First-principles data

Ta₂O₅ in Pmmn by Boltzmann equation in the hybrid HSE06 → fractional contribution of the wave-like channel to κph at T = 300 K (BTE, HSE06 force constants) 3.81 %, κL,max/κL,min at 300 K (HSE06, BTE) 3.23, HSE06 Boltzmann-transport lattice thermal conductivity κl along the poorest-conducting direction at 300 K 5.89 W m-1 K-1, average phonon linewidth-to-frequency ratio at 300 K from the Boltzmann transport equation with HSE06 2.32 %, Tr(κph)/3 at 300 K at the HSE06 level 12.2 W m-1 K-1 [observed: Ta2O5 (phase not stated): thermal conductivity = 0.2 W/(m K) (thin film coating, photothermal displacement)]
Fe₂Co₃Al(100) slab in Cmmm by DFT-r2SCAN → γ_surf 2.60 J/m^2
chalcopyrite AgInTe₂ by r2SCAN+rVV10 → V/N 33.5 Å^3/atom [observed: volume = 33.02 Å³/atom (diffraction)]
Co in Fm3̄m by OFR2 → ρ 9.31 g cm⁻³, D(EF) 1.06 per eV per atom [observed: density = 8.7 g/cm³ (α, fcc, high-temperature phase)]
Ag₂CdSiTeS₃ in Cm by a fit to the RPA's screening (on r2SCAN's bands) → screening parameter 1.25 Å⁻¹
NaAg3HfTe4 in P-43m, (100) surface by DFT-r2SCAN → ionization potential (IP) 4.39 eV
Ni₂SiO₄ spinel by r2SCAN+U (remark: without scattering by spins) → a-axis lattice thermal conductivity κ_lat at 300 K (r2SCAN+U, phonon BTE) 28.49 W m-1 K-1, lattice contribution to the thermal conductivity along b at 300 K (Peierls–Boltzmann equation, r2SCAN with a Hubbard U correction) 28.49 W m-1 K-1, phonon thermal conductivity in the c direction at 300 K from the BTE with r2SCAN+U force constants 28.49 W m-1 K-1, maximum directional κL at 300 K from the r2SCAN+U phonon Boltzmann transport equation 28.49 W m-1 K-1, r2SCAN+U BTE mean phonon thermal conductivity at 300 K neglecting phonon-isotope scattering 29.25 W m-1 K-1
V₈Be in I4/mmm by DFT-r2SCAN → heat of formation 0.00 eV/atom
Mg₂ZnBN₃ in P6₃/mmc, temperature: 300, mass of: Zn, mass: 24.3 by Boltzmann equation in r2SCAN, with Zn's mass set to 24.3 → r2SCAN Boltzmann-transport lattice thermal conductivity κ_lat at 300 K, averaged over x, y and z, with the mass of one element artificially changed 40.18 W m-1 K-1, phonon thermal conductivity κph in the highest-κ direction at 300 K, from the Boltzmann equation with r2SCAN and a modified mass for one element 49.34 W m-1 K-1, smallest principal component of the lattice thermal conductivity tensor at 300 K from the Boltzmann transport equation with r²SCAN and a modified mass for one element 21.87 W m-1 K-1, lattice thermal conductivity anisotropy κ_max/κ_min at 300 K with one element's mass changed (BTE, r2SCAN) 2.26, direction-averaged κL at 300 K without isotope scattering (r2SCAN phonon BTE, modified atomic mass for one element) 43.12 W m-1 K-1, average frequency-normalised phonon broadening at 300 K from Boltzmann transport in r2SCAN with a modified mass for one element 0.59 %
Ti₃Sn(221) slab in Pm3̄m by r2SCAN+rVV10 → γ_surf 1.87 J/m^2
La₆ZnSi₂ in P6̄2m by DFT-r2SCAN → net magnetization 0.00 Bohr magnetons per atom
Ag₄Zn₃Al₂(212) slab in P1̄ by DFT-r2SCAN → γ_surf 0.95 J/m^2
TaRu₄Ga₃ in I4/mmm by G0W0@r2SCAN → G0W0 quasiparticle lifetime of electrons 2 eV above the Fermi level 11.4 fs, inelastic mean free path of electrons at 2 eV from one-shot GW 2.8 nm, inelastic mean free path of electrons at 5 eV from one-shot GW 1.9 nm, inelastic lifetime τ of 2 eV holes in the G0W0 approximation 4.7 fs, G0W0 hole inelastic mean free path at 2 eV 1.1 nm
TiGe₂O₆ in C2/c by perturbation theory (r2SCAN) → ε∞ (AMSET input) 3.7
LaAgSb₂ in P4/nmm by DFT-r2SCAN → ρ 7.56 g cm⁻³, E_hull (compound itself excluded from the hull) -60 meV atom⁻¹, crystal binding energy relative to isolated atoms 3.82 eV/atom, D(EF) 0.17 per eV per atom
Rh₂InTe in P2₁/c by G0W0@r2SCAN → G0W0 quasiparticle lifetime of electrons 2 eV above the Fermi level 7.9 fs, inelastic mean free path of electrons at 2 eV from one-shot GW 3.5 nm, inelastic mean free path of electrons at 5 eV from one-shot GW 1.3 nm, inelastic lifetime τ of 2 eV holes in the G0W0 approximation 5.0 fs, G0W0 hole inelastic mean free path at 2 eV 0.6 nm
FeTiSbO6 in P42nm, temperature: 300, mass of: Sb, mass: 180.9 by Boltzmann equation in r2SCAN+U, with Sb's mass set to 180.9 → mean relative phonon linewidth at 300 K (BTE, r2SCAN+U, one element's mass changed) 1.68 %, relative coherence contribution to the lattice thermal conductivity at 300 K (BTE, r2SCAN+U, mass of one element modified) 4.13 %, τ_4ph⁻¹/τ_tot⁻¹ of heat-carrying modes (300 K, BTE, r²SCAN+U, modified mass for one element) 3.3 %, phonon MFP at 50% κL accumulation at 300 K from the r2SCAN+U BTE with the atomic mass of one element modified 68.9 nm
Fe₅B₂ in Cmmm by DFT-r2SCAN → V/N 9.7 Å^3/atom
TiAg₃ in P4/nmm by G0W0@r2SCAN → G0W0 quasiparticle lifetime of electrons 2 eV above the Fermi level 5.1 fs, inelastic mean free path of electrons at 2 eV from one-shot GW 2.62 nm, inelastic mean free path of electrons at 5 eV from one-shot GW 1.2 nm, inelastic lifetime τ of 2 eV holes in the G0W0 approximation 5.3 fs, G0W0 hole inelastic mean free path at 2 eV 3.4 nm
Gd3AlO6 in Cmc21 by DFT-r2SCAN → V/N 13.6 Å^3/atom
NiMn₂V₃(AsO₄)₆ in R3 by r2SCAN+U → shear modulus of elasticity 45 GPa, elastic modulus 119 GPa
Hf₉W₄As in P6₃/mmc by DFT-r2SCAN → bandwidth of hyperbolic dispersion 0.00 eV, metric chroma (C*) 3, L* 78.1, a* (CIE 1976 L*a*b*) 0.00, CIE 1976 colour parameter b* 3, lowest plasma energy Ep over electric-field directions 1.67 eV
CaGdO₂(101̄7) slab in R3̄m by DFT-r2SCAN → γ_surf 0.82 J/m^2
Ba2CaSn2N2 in P21/m by phonons alone in r2SCAN, at 300 K → electronic mean free path ℓ at T = 300 K calculated with r²SCAN 10.7 nm